crystal; space group; experiment; functional; remark; highest optical phonon frequency at Γ [1/cm]
lithium tetrafluoroborate; I4₁/a; -; r2SCAN meta-GGA; without LO-TO splitting; 1135
NbO₁₅P₅; C2; -; r2SCAN meta-GGA; without LO-TO splitting; 1367
Na4GeO4; P-1; -; r2SCAN meta-GGA; without LO-TO splitting; 755
HfKLiTe₃; Cmcm; -; r2SCAN meta-GGA; without LO-TO splitting; 388
CsSnBr3; P4/mbm; -; r2SCAN meta-GGA; without LO-TO splitting; 149
β-vanadium pentoxide; -; highest zone-centre phonon = 1017 cm⁻¹ (powder, Raman spectroscopy); r2SCAN meta-GGA; without LO-TO splitting; 1103
F₁₂Mg₄Na₃Rb; Cmcm; -; r2SCAN meta-GGA; without LO-TO splitting; 583
Mg3H4F2; C2/m; -; HSE06 hybrid DFT; without LO-TO splitting; 1249